Q: What does GGA-PBE give for cubic antiperovskite SnCa3O?
A: The volume is 22.8 Å³ per atom.
Experimentally, it has a volume of 22.59 Å³/atom (diffraction).

Q: What does LDA give for trigonal platinum(IV) sulfide (space group P-3m1, No. 164) ((0001) in-plane biaxial strain of -1%)?
A: The volume is 16.4 Å³ per atom.
When unstrained PtS2 (P-3m1) is measured, the volume is 18.26 Å³/atom (diffraction).

Task: estimate the GGA-PBEsol result for rhombohedral TaTiCN (space group R3m, No. 160).
Answer: volume 10.2 Å³ per atom

Task: estimate the MACE-MPA-0 (machine-learned potential) result for tetragonal HfZrPb2O6 (space group P4mm, No. 99).
Answer: volume 14.9 Å³ per atom

Task: estimate the GGA-PBEsol result for tetragonal Cd5S2Se2Te (space group I-4m2, No. 119) (uniaxial strain ∥ [001]: -3%).
Answer: volume 27.6 Å³ per atom

Q: What does PET-MAD-S 1.6 (machine-learned potential) give for InGaPSb (space group Pmm2) (+0.8% biaxial strain in the (010) plane)?
A: The volume is 27.4 Å³ per atom.

Task: estimate the GGA-PBEsol result for In3AlAs4 (space group R3m).
Answer: volume 26.8 Å³ per atom

Task: estimate the GGA-PBEsol result for Mg5S3Se2 (space group I-4m2).
Answer: volume 23.9 Å³ per atom